Simulation summary

Task: estimate the DFT-r2SCAN result for trigonal SrSbAsO6 [No. 149].
Answer: median optical transition energy 10.65 eV

Q: What does DFT-PBEsol give for orthorhombic Ti6Fe5Al [No. 71]?
A: The density is 6.359 g/cm^3, the average nearest-neighbour interatomic distance is 2.524 angstrom, the unit-cell parameter a is 4.167 angstrom, the unit-cell edge length b is 5.955 angstrom, the unit-cell parameter c is 12.49 angstrom and the average distance from the Fe site to the atoms in its nearest-neighbour shell is 2.642 angstrom.

Task: estimate the DFT-PBEsol result for tetragonal EuMnAlIn2 [No. 123].
Answer: near-E_F spin polarization 57.89 %, Hill-averaged shear modulus G_H 28.50 GPa, Young's modulus (Voigt–Reuss–Hill average) 75.39 GPa, elastic modulus C11 208.4 GPa, elastic modulus C12 4.01 GPa and elastic modulus C13 9.62 GPa

Q: What does PET-OMat-S (machine-learned potential) give for tetragonal Cr3Rh4 [No. 139] (biaxially strained by +3% in the (001) plane, cell otherwise fixed)?
A: The energy relative to the unstrained structure is 31.19 meV per atom and the direction-averaged in-plane stress σ_ip (positive for tension) is 10.54 GPa.

Q: What does MS0 give for SnGe4C [Cm] (-0.5% uniaxial strain along [001])?
A: The DOS within ~0.2 eV of E_F is 0.090 states/eV per atom.

Task: estimate the DFT-HSE06 result for Ca2Si3O8 [C2/m].
Answer: strong-absorption edge at α = 10 × 10⁴ cm⁻¹ 8.054 eV, spectral reflectance at 589 nm 6.673 %, RI at 589 nm 1.697, imaginary refractive index (589 nm) 0.000, RI at 193 nm 1.865 and imaginary refractive index (193 nm) 0.000

Q: What does DFT-r2SCAN give for tetragonal W3Pd2 [No. 139] (biaxially strained by +3% in the (110) plane, cell otherwise fixed)?
A: The average nearest-neighbour interatomic distance is 2.738 angstrom, the smallest first-neighbour distance of palladium is 2.738 angstrom and the longest Pd–neighbour distance in the first coordination sphere is 2.934 angstrom.

Task: estimate the vdW-DF3-opt1 result for CdZn3Te4 [I-42m].
Answer: volume 29.3 Å3/atom

Task: estimate the r²SCAN+D3(BJ) result for triclinic C15H10O2 [No. 2] (under 0.5 GPa pressure).
Answer: volume 8.9 Å3/atom
Experimentally, C15H10O2 (P-1) at ambient pressure has a volume of 9.78 Å³/atom (296 K, diffraction).

Task: estimate the vdW-DF3-opt2 result for β-indium(II) selenide (initial space group P63/mmc).
Answer: elastic modulus C33 35.30 GPa, elastic modulus C44 8.24 GPa and ν_VRH 0.275

Q: What does DFT (LDA) give for CoPd2AuIn2 [P-4m2]?
A: The net magnetic moment μ is 0.20 μB per atom.

Task: estimate the DFT-r2SCAN result for BeMg3S4 [I-42m] (on the lattice of BeCd3S4).
Answer: Debye temperature Θ_D from the average sound velocity 445.3 K

Q: What does optPBE-vdW give for rhombohedral BaPdMnGa [No. 160]?
A: The DOS within ~0.2 eV of E_F is 0.793 states/eV per atom, the avg. Fermi velocity v_F is 2.452 10⁵ m/s, the near-E_F spin polarization is -38.62 % and the largest atomic spin magnetic moment is 3.507 μ_B.

Q: What does DFT-PBEsol give for monoclinic Ti3PtSi4 [No. 6] (-1.5% strain applied along the [001] axis)?
A: The volume is 14.4 Å3/atom.

Q: What does DFT-PBEsol give for hexagonal cobalt monogermanide [No. 191]?
A: The compression modulus is 181 GPa.

Task: estimate the DFT-HSE06 result for monoclinic AuAsTe [No. 15].
Answer: computed E_g (direct) 1.114 eV

Q: What does DFT (LDA) give for cubic Cu4Cd3PbBi4 [No. 215]?
A: The volume is 22.3 Å3/atom.

Q: What does vdW-DF give for orthorhombic Hf2Nb3MoN6 [No. 38]?
A: The DOS within ~0.4 eV of E_F is 0.354 states/eV per atom.

Task: estimate the DFT-HSE06 result for VPbO2 [R-3m] (spins parallel).
Answer: computed E_g 0.00 eV

Task: estimate the MACE-MPA-0 (machine-learned potential) result for tetragonal ScMnCu2 [No. 123] (remark: doubtful: it relaxed to a cell whose proportions differ from the given one's by over 8%).
Answer: elastic modulus C44 67.19 GPa, ν_VRH 0.349, polycrystalline longitudinal sound velocity 4.599 km s⁻¹, isotropic aggregate V_S 2.213 km s⁻¹ and Debye temperature Θ_D from the average sound velocity 301.5 K

Task: estimate the DFT-PBEsol result for trigonal ordered TiW0.5Mo0.5Co4 [No. 156] (under 6 GPa pressure).
Answer: net magnetic moment μ 0.35 μB per atom

Task: estimate the PET-OMat-S (machine-learned potential) result for monoclinic Ba2MgAgAl4 [No. 12] (+1.6% strain applied along the [010] axis).
Answer: volume 28.8 Å3/atom

Task: estimate the r²SCAN+D3(BJ) result for TiMo2S8 [P-3m1].
Answer: reciprocal of the direction-averaged inverse hole effective mass 0.678 m_e

Q: What does BLYP give for monoclinic ordered Cd2SnS1.5Se1.5 [No. 8]?
A: The DOS within ~0.4 eV of E_F is 0.134 states/eV per atom.